Calculated properties

According to DFT-r2SCAN, Os₂Si [Pnma] has a bulk modulus B of 334 GPa.
At the DFT-r2SCAN level, Mn₄Ni₂Pt₂B [P4/mmm] shows a bulk modulus B of 162 GPa.
According to DFT-r2SCAN, LiBe₂AlO₄ [R3̄m] has a bulk modulus B of 181 GPa.
At the DFT-r2SCAN level, Pd₉Te [Cmmm] shows a bulk modulus B of 168 GPa.
According to r2SCAN+U, Li₃AlCrO₅ [Pna2₁] has a bulk modulus B of 85 GPa.
According to DFT-r2SCAN, HoVO₄ [P2₁/c] has a bulk modulus B of 123 GPa. Experimentally, HoVO4 (I41/amd) has a bulk modulus of 143 GPa (powder, high-pressure X-ray diffraction in argon).
According to r2SCAN+U, Ba₆Ni₃ScHfRuO₁₈ [R3m] has a bulk modulus B of 140 GPa.
At the DFT-r2SCAN level, RuIr₁₁ [Cmmm] shows a bulk modulus B of 376 GPa.
According to DFT-r2SCAN, Ta₂Mo₂C₃ [R3̄m] has a bulk modulus B of 298 GPa.
At the DFT-r2SCAN level, Ti₄Mn₄Al [R3̄] shows a bulk modulus B of 57 GPa.
According to DFT-r2SCAN, K₂RuTaO₆ [Cmmm] has a bulk modulus B of 195 GPa.
According to DFT-r2SCAN, NbMoMn4InSn [P4/mmm] has a bulk modulus B of 114 GPa.
According to DFT-r2SCAN, Mn₉Co₁₆Si₇ [Fm3̄m] has a bulk modulus B of 234 GPa.
According to DFT-r2SCAN, Ti₅Fe₆Ga [Cmmm] has a bulk modulus B of 208 GPa.
According to DFT-r2SCAN, NaMn₂P₂ [I4/mmm] has a bulk modulus B of 35 GPa.
At the r2SCAN+rVV10 level, CdAl₂SnAs₄ [Pmn2₁] shows a bulk modulus B of 67 GPa.